| Formula | Symmetry | Case | Theory | Remark | Result | measured |
|---|---|---|---|---|---|---|
| BaSrCa₂Se₈ | P422, No. 89 | - | r²SCAN | doubtful: two programs disagree under PBEsol | electron effective mass 0.46 m_e | - |
| Mg₂Co₂Pb | P4/mbm, No. 127 | - | PBEsol | - | density of states within about 0.2 eV of the Fermi level 0.742 states/eV per atom; spin polarisation near the Fermi level 8.95 %; shear modulus (Hill average) 32.40 GPa; Young's modulus (Hill average) 86.41 GPa; elastic constant C11 143.8 GPa; elastic constant C12 95.46 GPa | - |
| YMg₂La | Fm3̄m, No. 225 | - | PET-OMat-S (machine-learned potential) | - | formation energy -0.11 eV/atom | - |
| Ag3Sn | Fm-3m | - | PBEsol | - | volume 18.3 Å³/atom | Ag3Sn (Pmmn): volume = 18.49 Å³/atom (diffraction) |
| Ag₃Cd₂SbO₆ | C2/m, No. 12 | - | PBEsol | without LO-TO splitting | highest zone-center phonon 640 cm-1 | - |
| Cr4BC | P4/mbm | - | HSE06 | - | volume 8.8 Å³/atom | - |
| Ti₅Al₄ | P6₃/mcm, No. 193 | in the Zr₅Al₄ lattice | HSEsol | - | density of states within about 0.4 eV of the Fermi level 0.657 states/eV per atom; spin polarisation near the Fermi level -8.40 %; largest spin moment on one atom 1.024 μB | - |
| ZrSe₃ | P2₁/m, No. 11 | +1.6% [001] uniaxial strain | HSE06+D3 | - | lattice constant a 5.398 Å; lattice constant b 3.745 Å; lattice constant c 9.794 Å; density 5.564 g/cm³; mean distance to the nearest neighbour 2.529 Å; shortest distance from Zr to its first shell of neighbours 2.724 Å | ZrSe3 (P21/m): a = 5.415, b = 3.753, c = 9.473 Å (295 K, powder X-ray diffraction, on the paper's own axes) |